DFT results

* ordered Mg0.5Zn0.25Cd0.25Te (Pm), +2.4% (001) biaxial strain: SevenNet-l3i5 (machine-learned potential) mean atomic volume 34.6 Å^3/atom
* CuF3 (C2/m), -2.4% (001) biaxial strain: PET-OMat-S+D3(BJ) (machine-learned potential) mean atomic volume 12.2 Å^3/atom
* MoVS4 (Amm2): rVV10 DOS within ~0.2 eV of EF 0.560 states/eV per atom
* PdMo3Se8 (R-3): r2SCAN unit cell dimension a 8.842 Å, lattice parameter c 10.73 Å, theoretical density 7.032 g/cm³, mean NN distance 2.564 Å
* Al3CuPt4 (P4/mmm): r2SCAN mean atomic volume 14.1 Å^3/atom
* SrMgIrGa (R3m), on the lattice of SrMgNiGa: r2SCAN ρ0λ along c 63.96 10⁻¹⁶ Ω m²
* TaV2WC4 (R3m): SOGGA11 mean atomic volume 10.2 Å^3/atom
* orthorhombic CuGeO3, -1.5% axial strain in the [010] direction: r2SCAN+D3(BJ) (remark: not the ground state; doubtful) minimum optical phonon frequency ω_min at the Γ point (imaginary modes negative) 56.50 cm-1
* BaS2 (Immm): HSE06 mean atomic volume 30.5 Å^3/atom; vs measured: BaS2 (C2/c): volume = 29.04 Å³/atom (diffraction)
* Cd3BaO4 (Cmmm): r2SCAN+rVV10 mean atomic volume 17.5 Å^3/atom
* InTaMg2 (P4/mmm), same cell size and shape as Mg2HfIn: PBEsol bulk resistivity at room temperature 15.6 μΩ cm
* Al3CuNiPt (P4mm): r2SCAN minimum optical phonon frequency ω_min at the Γ point (imaginary modes negative) 90.30 cm-1
* CoCu7 (Fm-3m): PBEsol (remark: not the ground state) DOS within ~0.2 eV of EF 0.695 states/eV per atom, spin polarisation in the vicinity of the Fermi level -49.37 %, G_VRH 62.93 GPa, modulus of elasticity (Hill average) 168.3 GPa, elastic stiffness coefficient c11 215.2 GPa, elastic stiffness coefficient c12 151.1 GPa
* GeBi4Te7 (P-3m1), -0.8% axial strain in the [11-20] direction: GFN1-xTB (tight binding) minimum optical phonon frequency ω_min at the Γ point (imaginary modes negative) -153.2 cm-1
* CdCN2 (I-42d): PBEsol theoretical direct band gap 2.871 eV
* ZrTe2 (R-3m), +0.5% (0001) biaxial strain: rVV10 DOS within ~0.2 eV of EF 0.295 states/eV per atom, mean Fermi speed 4.389 10⁵ m/s, energy relative to the unstrained structure 0.281 meV/atom, average in-plane stress (tensile positive) 0.332 GPa
* Heusler SnFeCo2 (Fm-3m): LDA mean atomic volume 12.4 Å^3/atom
* Zn3Cd3S2Te4 (Cm), +1% (001) biaxial strain: PET-OMAD-S (machine-learned potential) (remark: without LO-TO splitting) highest-frequency Γ mode without LO–TO splitting 272 cm-1
* NbTi4ZrN6 (P3m1): HSE12 DOS within ~0.4 eV of EF 0.302 states/eV per atom
* RuCoPbO6 (P312), at 6 GPa: HSEsol net magnetization 0.33 μ_B/atom
* InCuAgSc (F-43m): r2SCAN bulk resistivity at room temperature 17.6 μΩ cm
* Ag5Sr (F-43m): r2SCAN unit cell dimension a 7.941 Å, theoretical density 8.317 g/cm³, mean NN distance 2.958 Å, shortest center-to-vertex distance in the Sr coordination polyhedron 3.294 Å, maximum first-shell Sr–neighbour separation r_max 3.438 Å; vs measured: Ag5Sr (hexagonal, P6/mmm): density = 8.16 g/cm³
* NbTaHfC3 (P3m1), +1.2% (11-20) biaxial strain: r2SCAN bulk resistivity at room temperature 27.7 μΩ cm
* KSePTe (Cc): TASK hole effective mass mh* harmonically averaged over directions 1.198 m_e
* In2HgTeSe3 (Cm): HSE06 theoretical density 6.029 g/cm³, mean NN distance 2.649 Å, unit cell dimension a 8.340 Å, unit cell dimension b 8.498 Å, lattice parameter c 6.180 Å, ∠(a, c) of the conventional cell 92.01 °
* Sn2GeSe3 (P3m1): LDA mean atomic volume 24.2 Å^3/atom
* LaPtP (P-6m2): HSE06 theoretical energy band gap 0.00 eV
* RbK2Bi (Fm-3m): HSE06 theoretical direct band gap 0.679 eV
* Mg5S2Se3 (Imm2): PBEsol polycrystalline transverse sound velocity 2.385 km/s, θD^el 274.5 K
* ZnSnPb2S4 (Pm): HISS theoretical energy band gap 1.98 eV
* Cu2TaTiGe4 (P4mm): TPSS (remark: doubtful: it includes the strain energy of another functional's geometry) E_form -0.32 eV/atom
* Ti2Ba3O7 (I4/mmm): MACE-MPA-0 (machine-learned potential) mean atomic volume 14.7 Å^3/atom